Calculated properties

LDA predicts that B5NP2As2 (space group R3m) (remark: doubtful: so small a gap may close between the k-points) has a calculated Eg of 0.02 eV.

PBEsol predicts that AlTaO₄ (space group Cmmm) (+2% biaxial strain in the (100) plane) has an average volume per atom of 10.7 Å³/atom. In experiments on unstrained AlTaO4 (C2/m), the volume is 11.73 Å³/atom (diffraction).

PBE gives orthorhombic BaI2 (space group Pnma) (+0.75% uniaxial strain along [100]) (remark: without LO-TO splitting) a highest-frequency Γ mode without LO–TO splitting of 98 cm-1.

HSEsol gives VSe₂ (space group P3̄m1) (+2.25% biaxial strain in the (0001) plane) a calculated Eg of 0.00 eV.

PBEsol predicts that ScSbSeTe₂ (space group P2₁/m) (-1.5% biaxial strain in the (001) plane) has an average electron effective mass of 0.72 m_e.

r2SCAN gives Mg₃CdZn₂Te₆ (space group P3m1) a hole effective mass mh* harmonically averaged over directions of 0.399 m_e.

rSCAN gives NbH (space group I4/mmm) (-1.5% biaxial strain in the (001) plane) an average DOS within approximately ±0.2 eV of the Fermi level of 0.472 states/eV per atom and an average Fermi velocity of 5.070 10⁵ m/s.

PW91 gives Pb₃CGe₂ (space group P3m1) an average volume per atom of 28.9 Å³/atom.

SevenNet-l3i5 (machine-learned potential) gives Pb₂ZrNbO₆ (space group P4mm) (+1.2% biaxial strain in the (001) plane) an average volume per atom of 14.8 Å³/atom.

SCAN predicts that W₂MoO₉ (space group P4/mmm) (at 2 GPa) has a calculated direct band gap of 0.919 eV.

SCAN gives Cu₂CoGa (space group Fm3̄m) a magnetic moment of 0.37 μ_B/atom.

PBE predicts that KLaSn2O6 (space group P4/mmm) (+1% biaxial strain in the (001) plane) (remark: doubtful) has a hole effective mass mh* harmonically averaged over directions of 1.964 m_e.